Calculations on La2YMgCo (P4/mmm) with DFT (r2SCAN) yield an average volume per atom of 30.2 Å3/atom. With DFT (r2SCAN), we obtain for Ba2CdUO6 (Fm-3m, cubic) an average Bader volume of Ba of 24.3 Å³, an average Bader volume of Cd of 13.4 Å³, an average Bader volume of U of 13.6 Å³ and an average Bader volume of O of 14.4 Å³. With hybrid DFT (HSE06), we obtain for rock-salt LiBr a computed direct band gap of 6.21 eV, a computed fundamental gap including spin–orbit effects of 6.02 eV and a computed SOC-corrected minimum direct gap of 6.02 eV. Experimentally, LiBr (Fm-3m) has a band gap of 7.6 eV and a band gap of 7.9 eV. With DFT (r2SCAN), we obtain for NiRh2Zn (P4/mmm, tetragonal) a Zn-site V_zz of -0.02 ×10²¹ V/m². Calculations on Pd5HgAs (P4/mmm, tetragonal) with DFT (r2SCAN) yield a g(E_F) of 0.35 per eV per atom. With DFT (r2SCAN), we obtain for SrNiSi3 (I4mm, tetragonal) an imaginary part of the interband dielectric function at 3 eV of 17 and an imaginary part of the interband dielectric function at 5 eV of 11. Calculations on Pd4Au3Sb (I4/mmm, tetragonal) with DFT (r2SCAN) yield a g(E_F) of 0.33 per eV per atom. With DFT (r2SCAN), we obtain for SrLa2IrO6 (P21/c, monoclinic) a mean Ir spin magnetic moment including the spin polarization it induces of 1 Bohr magnetons. Calculations on NiSn2F6 (P-3, trigonal) with hybrid DFT (HSE06) yield a computed direct band gap of 4.71 eV and a computed fundamental gap including spin–orbit effects of 4.70 eV. Calculations on C12H12Cu3N8 (P-1, triclinic) with r²SCAN+rVV10 yield an average volume per atom of 9.7 Å3/atom. Experiment gives it a volume of 10.28 Å³/atom (123 K, diffraction). Calculations on CsRbTiTe3 (C2/m, monoclinic) with r²SCAN+rVV10 shifted to the HSE06 gap yield a refractive index n along [010] at λ = 589 nm of 2.19, a n (λ = 589 nm, E at 20° to a) of 2.75 and a refractive index at 589 nm at 54° to the c axis of 3.25. Calculations on Cs2HPO4·2H2O (P21/c, monoclinic) with r²SCAN shifted to the HSE06 gap yield a lowest photon energy with direct absorption coefficient α_dir ≥ 1 μm⁻¹ of 7.66 eV, a computed E_onset − E_g of 1.13 eV, a lowest photon energy with direct absorption coefficient α_dir ≥ 10 μm⁻¹ of 8.32 eV, a direct optical absorption coefficient α at λ = 589 nm of 0.00 per μm and a photovoltaic efficiency limit of a 0.5 μm film from direct optical transitions of 0.0 %. Calculations on Sr2Ca4Sb3F2 (I4/mmm, tetragonal) with r²SCAN+rVV10 yield an unscreened Drude ħω_p of 1.82 eV, a smallest eigenvalue of the unscreened plasma frequency tensor of 0.73 eV, a lowest plasmon energy ħω_pl of 0.83 eV, an above-plasmon transparency window width of 0.00 eV, a solar absorptivity of the opaque material of 74 % and a daylight transmittance of a 10 nm film of 71 %. With DFT (r2SCAN), we obtain for Ag3Au3Al2 (P-62m, hexagonal) a mean atoms-in-molecules (AIM) charge on Ag of 0.08 e, a mean atoms-in-molecules (AIM) charge on Au of -1.25 e and a mean atoms-in-molecules (AIM) charge on Al of 1.77 e. Calculations on Ca2FeAl2Si4BO16 (P-1, triclinic) with hybrid DFT (HSE06) yield a computed E_g of 2.54 eV. With DFT (r2SCAN), we obtain for Ca2MgCu3 (P63/mmc, hexagonal) a magnitude of e²qQ/h at the Mg site of 2.91 MHz, a highest zero-field quadrupole resonance frequency of the Mg nuclei of 0.873 MHz, a Cu-site V_zz of 2.60 ×10²¹ V/m², a Cu quadrupolar asymmetry parameter η_Q of 0.92, a magnitude of e²qQ/h at the Cu site of 13.8 MHz and a highest zero-field quadrupole resonance frequency of the Cu nuclei of 7.83 MHz. With r²SCAN+rVV10, we obtain for Y5SnSe5 (C2/m, monoclinic) a Sn-site V_zz of 1.99 ×10²¹ V/m² and a Sn quadrupolar asymmetry parameter η_Q of 0.71. With DFT (r2SCAN), we obtain for La2MgIr5B2 (P4/mbm, tetragonal) a La-site V_zz of 31.9 ×10²¹ V/m², a La quadrupolar asymmetry parameter η_Q of 0.12, a magnitude of e²qQ/h at the La site of 159 MHz, a highest zero-field quadrupole resonance frequency of the La nuclei of 34.0 MHz, a Mg-site V_zz of 0.54 ×10²¹ V/m² and a Mg quadrupolar asymmetry parameter η_Q of 0.00. With DFT (r2SCAN), we obtain for Sc4Sb3P (Cmmm, orthorhombic) a ratio of absorption cross-section to particle volume for a small sphere suspended in water at wavelengths of 400 to 700 nm of 12 μm²/μm³ and a ratio of absorption cross-section to particle volume for a small sphere suspended in water at wavelengths of 700 to 1350 nm of 5.1 μm²/μm³. Calculations on SrBi2PtO6 (R3, rhombohedral) with DFT (r2SCAN) yield a valence-band separation E_v1 − E_v2 of 0.42 eV. Calculations on ScMgIn (P63/mmc, hexagonal) with DFT (r2SCAN) yield a bulk modulus (K) of 62.4 GPa. With DFT (r2SCAN), we obtain for EuSn3 (Pm-3m, cubic) a L* of 91, a colour parameter a* of -2, a b* value of 2 and a C* of 3. With r²SCAN+rVV10 shifted to the HSE06 gap, we obtain for C18H18N4O10S2 (P-1, triclinic) a static refractive index n(0) of 1.79, a high-frequency dielectric constant ε_∞ of 3.20, a refractive index at a wavelength of 589 nm of 1.85, a long-wavelength refractive-index anisotropy of 0.314, a double refraction for 589 nm light of 0.375 and an Abbe number of 18. With r²SCAN+rVV10, we obtain for Fr2AuI5 (I4mm, tetragonal) an average Bader volume of Fr of 44.3 Å³, an average Bader volume of Au of 24.9 Å³ and an average Bader volume of I of 47.7 Å³. Calculations on Sc2AlSi2 (C2/m, monoclinic) with DFT (r2SCAN) yield a formation enthalpy of -0.67 eV per atom. Calculations on Sc3NiRu2In3 (P-62m, hexagonal) with DFT (r2SCAN) yield a formation enthalpy of -0.46 eV per atom. Calculations on ScRhIrIn (F-43m, cubic) with DFT (r2SCAN) yield an imaginary part of the interband dielectric function at 0.5 eV of 55, an imaginary part of the interband dielectric function at 0.75 eV of 54, an imaginary part of the interband dielectric function at 1 eV of 48, an imaginary part of the interband dielectric function at 1.25 eV of 39, an imaginary part of the interband dielectric function at 1.5 eV of 28 and an imaginary part of the interband dielectric function at 2 eV of 12. Calculations on NbWMoCr (F-43m) with DFT (r2SCAN) yield a free-carrier plasma frequency of 6.52 eV, a Fermi velocity v_F (rms) of 6.53 ×10⁵ m/s, an electrical resistivity times electron MFP of 8.03 ×10⁻¹⁶ Ω m² and a spin polarization P of the electric current of -3 %. Calculations on TlC6OF5 (P-1, triclinic) with r²SCAN+rVV10 yield a mean atoms-in-molecules (AIM) charge on Tl of 0.84 e, a mean atoms-in-molecules (AIM) charge on C of 0.63 e, a mean atoms-in-molecules (AIM) charge on O of -1.23 e and a mean atoms-in-molecules (AIM) charge on F of -0.68 e. Calculations on SrYAuTe3 (Pnma, orthorhombic) with r²SCAN+rVV10 yield a distance between the nearest gold and tellurium atoms of 2.69 Å, a distance between the nearest yttrium and tellurium atoms of 3.10 Å and a distance between the nearest strontium and tellurium atoms of 3.37 Å. With DFT (r2SCAN), we obtain for Cu14AuGe (Amm2) a product of resistivity and electron mean free path along the least favourable axis of 11.0 ×10⁻¹⁶ Ω m². With DFT (r2SCAN), we obtain for Sc4Pd2CuAu (R-3m, rhombohedral) a bulk modulus B_0 of 113 GPa.